Simulation summary

HSE06 gives CaAuBi in P63mc a computed energy gap of 0.00 eV.
evGW0@r2SCAN gives TiO2 in P63/mmc, hexagonal a computed energy gap of 6.47 eV. Experimentally, TiO2 (phase not stated) has a band gap of 3.0 eV (bulk).
MS-B86bl predicts that AlNiPt2Co2 in C2/m, monoclinic has a computed energy gap of 0.00 eV.
HSE06 gives TiOF2 in Cmmm, orthorhombic (with the lattice vectors of NbOF2) a computed energy gap of 3.21 eV. When unstrained TiOF2 (cubic, Pm-3m) is measured, the band gap is 2.97 eV (powder, UV-Vis diffuse reflectance).
r²SCAN gives Al4GaAs4Sb in Imm2, orthorhombic (biaxial ε∥ = -1.5%, (001) plane) a computed energy gap of 1.30 eV.
r²SCAN predicts that Zn5RuSc in P4/mmm, tetragonal (biaxial ε∥ = -2.4%, (001) plane) has a computed energy gap of 0.00 eV.
r²SCAN gives Al3Cu2IrMn3 in P-62m, hexagonal (under 12 GPa pressure) a computed energy gap of 0.00 eV.
r²SCAN gives Al6NP3As2 in Pm, monoclinic a computed energy gap of 0.46 eV.
PBEsol predicts that MgSr3Ba4Ge4 in Pm, monoclinic (remark: doubtful: the gap is so narrow that the bands may be crossed or inverted) has a computed energy gap of 0.04 eV.
HSE06 gives Zr6Ge2N in P-31m, trigonal (biaxial ε∥ = +1%, (11-20) plane) a computed energy gap of 0.00 eV.
HSE06 predicts that CaHF in P4222 has a computed energy gap of 4.64 eV.
r²SCAN predicts that In4AlPBi4 in Imm2, orthorhombic has a computed energy gap of 0.00 eV.
evGW0@r2SCAN predicts that GaAgS2 in R-3m, rhombohedral has a computed energy gap of 1.89 eV. Measurements on GaAgS2 (chalcopyrite, I-42d) find a band gap of 2.55 eV.
HSE06 gives ZnBeTe2 in Pm, monoclinic (Pm chemical order, 58% hetero-pairs) a computed energy gap of 2.64 eV.
HSE06 gives Zn2Hg2S3Se in R3m, rhombohedral a computed energy gap of 1.19 eV.
MVS predicts that NbZrInAl in P4mm has a computed energy gap of 0.00 eV.
PBEsol+DMFT predicts that Mo2STe3 in P3m1 (+3% biaxial strain in the (0001) plane, other dimensions held) has a computed energy gap of 0.00 eV.
HSE06+D3(BJ) predicts that C6H4ClNO in P21 (-1% biaxial strain in the (100) plane) has a computed energy gap of 2.08 eV.
r2SCAN+rVV10 gives Ge5S6 in R-3m (remark: doubtful: it relaxed to a cell whose proportions differ from the given one's by over 8%) a computed energy gap of 0.00 eV.
HSE06 predicts that Ba2CaSe2F2 in P-4m2 has a computed energy gap of 3.74 eV.
HSE06+D3(BJ) gives Hf4SnS10 in C2/m a computed energy gap of 1.61 eV.
PBEsol gives Zn3Hg2Se4Te in R3m, rhombohedral (under 2 GPa pressure) a computed energy gap of 0.00 eV.
HSE06 predicts that TaSrAsO6 in P312, trigonal has a computed energy gap of 4.38 eV.
SCAN+rVV10 predicts that Ag3Au2 in Immm, orthorhombic (shear strain of +5.4% between the [010] and [100] directions) has a computed energy gap of 0.00 eV.
SCAN0 predicts that Ag2ZnSiS4 in Pc (-1.5% uniaxial strain along [010]) has a computed energy gap of 3.87 eV. In the lab, unstrained Ag2ZnSiS4 (Pc) shows an optical gap of 3.28 eV (at an unstated temperature, by diffuse reflectance spectroscopy).
PBEsol+SOC gives Nb2Fe3Co in P63/mmc (at 12 GPa) a computed energy gap of 0.00 eV.
DD-PBE0 gives CsSrCO3F in P-6m2 a computed energy gap of 8.17 eV.
HSE06 gives V2ZrSiC4 in P3m1, trigonal (with the lattice vectors of ZrMo2SiC4) a computed energy gap of 0.00 eV.
HSE06 gives Zn2Hg3S5 in R3m, rhombohedral (biaxial ε∥ = -1%, (11-20) plane) a computed energy gap of 1.03 eV.
HSE06 predicts that delafossite CuLaO2 (biaxial ε∥ = +1.6%, (10-10) plane) has a computed energy gap of 3.88 eV.
r²SCAN gives Mn2Fe4PtNi5 in Pmm2 (remark: doubtful: it relaxed to a cell whose proportions differ from the given one's by over 8%) a computed energy gap of 0.00 eV.
PBE0@PBE gives KO4Cl in P42/nmc, tetragonal a computed energy gap of 8.39 eV. Experimentally, KO4Cl (Pnma) has a band gap of 6.0 eV (approximate value).